First-principles data

With PBE, we obtain for TiVO4 in Cmmm a density of states within about 0.2 eV of the Fermi energy of 0.466 states/eV per atom, a spin polarisation of the electronic states near the Fermi level of 99.31 % and a largest local magnetic moment (spin contribution) of 0.918 μB.
With r2SCAN+D3(BJ), we obtain for In4Ga4SSe7 in No. 156 a lattice constant a of 3.860 Å, a c-axis lattice parameter of 32.99 Å, a ρ_calc of 5.160 g/cm^3 and a ⟨dNN⟩ of 2.530 Å.
With PBE+D3(BJ), we obtain for GaAlSb2 in R3m (at 0.5 GPa) an atomic volume of 28.7 Å³ per atom.
Calculations on CdVO3 in No. 63 (initial space group Cmc21) with PBEsol yield a net magnetization of 0.20 μB/atom. When CdVO3 (Pnma) is measured, the net moment is 0.2 μB/atom (roughly, at 2 K, by SQUID magnetometry, on a polycrystal).
With PBEsol, we obtain for Co2NiCu in Cm a ρ_calc of 9.328 g/cm^3, a ⟨dNN⟩ of 2.435 Å, a lattice constant a of 8.181 Å, a unit-cell parameter b of 2.452 Å, a c-axis lattice parameter of 4.322 Å and a lattice parameter β (conventional cell) of 99.61 deg.
Calculations on Co2RuNi in No. 65 with revTPSS yield a density of states within about 0.2 eV of the Fermi energy of 1.326 states/eV per atom, a mean Fermi velocity ⟨vF⟩ of 2.917 10⁵ m/s, a spin polarisation of the electronic states near the Fermi level of -27.45 % and a largest local magnetic moment (spin contribution) of 1.441 μB.
With revPBE, we obtain for a sheet of ZrVP2Cl2 a density of states within about 0.2 eV of the Fermi energy of 0.567 states/eV per atom, a spin polarisation of the electronic states near the Fermi level of 84.48 % and a largest local magnetic moment (spin contribution) of 0.861 μB.
With PBE, we obtain for MnCoGeSi11 in No. 4 a heat of formation of 0.12 eV per atom.
Calculations on GeWO5 in No. 107 (under 2 GPa) with HSE06@PBE yield a calculated minimum direct energy gap of 4.123 eV.
Calculations on Pb2TiSnO6 in No. 107 with PBE yield an atomic volume of 14.9 Å³ per atom.
Calculations on In2GeSnO7 in No. 8 with PBEsol yield a heat of formation of -1.65 eV per atom.
Calculations on a sheet of GaS with SCAN yield an electron affinity (EA) of 3.65 eV.
Calculations on ZrTi2N3 in No. 164 ((0001) plane strained biaxially by -3%) with PBE yield a calculated band gap of 0.00 eV.
With HSE06, we obtain for PbSn3S4 in No. 166 (under 4.5 GPa) (remark: doubtful: the step to a band edge, which was taken from another method's bands, may not hold here) a calculated band gap of 0.00 eV.
With PBEsol, we obtain for WMo2 in P-3m1 (-1% biaxial strain in the (0001) plane) an atomic volume of 15.3 Å³ per atom.
Calculations on Na3ZrF8 in No. 63 with PBE yield a heat of formation of -2.94 eV per atom.
Calculations on an ultrathin sheet of GaOCl with HSE06@PBE yield a VBM depth below vacuum of 8.90 eV.
Calculations on ScAl3O6 in No. 8 ((100) plane strained biaxially by -0.5%) with CHGNet 0.3.0+D3(BJ) (machine-learned potential) yield an E_strained − E_unstrained of 0.491 meV atom⁻¹ and a mean in-plane stress (negative in compression) of -1.567 GPa.
With GFN1-xTB (tight binding), we obtain for HfSi5N8 in Pm a calculated band gap of 1.83 eV.
With PBEsol, we obtain for cubic RbMgF3 a bulk modulus of 72 GPa.
With PBEsol, we obtain for In3AlO6 in No. 146 a heat of formation of -1.99 eV per atom.
With r2SCAN, we obtain for GaP (+2% [110] uniaxial strain, lateral dimensions fixed) a calculated minimum direct energy gap of 2.108 eV. In the lab, unstrained GaP (F-43m) shows a smallest direct gap of 2.77 eV (E0 transition).
Calculations on Ta2O5 in No. 59 with HSE06@PBE yield a calculated band gap of 4.04 eV. As measured, Ta2O5 (phase not stated) has a band gap of 4.2 eV (300 K).
With PBE+D3(BJ), we obtain for Na6PBi in No. 166 ((0001) plane strained biaxially by +1.2%) an atomic volume of 23.8 Å³ per atom.
Calculations on an ultrathin sheet of TaS2 (biaxial strain ε∥ = +2%) with PET-OMat-S (machine-learned potential) yield a wavenumber of the lowest-lying optical phonon at the Brillouin zone centre (negative if imaginary) of 212.4 cm⁻¹.
Calculations on H2O in C2221 with PBE+D3(BJ) yield a heat of formation of -1.04 eV per atom. Measurements on H2O (ice, P63/mmc) find a formation enthalpy of -292.72 kJ/mol (298 K).
With r2SCAN, we obtain for Ag2MgPb in No. 194 a heat of formation of 0.11 eV per atom.
With PBE, we obtain for MgZnW2O8 in No. 3 ((001) plane strained biaxially by +1%) an electron band mass of 1.59 mₑ.
Calculations on InGaAlSb3 in No. 8 with MACE-MPA-0 (machine-learned potential) (remark: without LO-TO splitting) yield a highest-frequency Γ mode without LO–TO splitting of 284 cm⁻¹.
With PET-MAD-S 1.6 (machine-learned potential), we obtain for AgAlMo2O8 in No. 13 a wavenumber of the lowest-lying optical phonon at the Brillouin zone centre (negative if imaginary) of 59.62 cm⁻¹.
Calculations on La3Tl in No. 221 with r2SCAN yield a lattice constant a of 5.069 Å, a ρ_calc of 7.920 g/cm^3, a ⟨dNN⟩ of 3.584 Å, a minimum first-shell distance around Tl of 3.584 Å and a longest Tl–X distance (X = first-shell neighbor) of 3.584 Å. Experiment gives it a = 5.06 Å (diffraction).
With PBEsol, we obtain for Ba3IrMn2O9 in R3m (-4.5% biaxial strain in the (0001) plane) a lattice constant a of 5.370 Å, a c-axis lattice parameter of 21.94 Å, a ρ_calc of 7.803 g/cm^3, a ⟨dNN⟩ of 2.056 Å, a minimum first-shell distance around Ba of 2.685 Å and a longest Ba–X distance (X = first-shell neighbor) of 3.485 Å.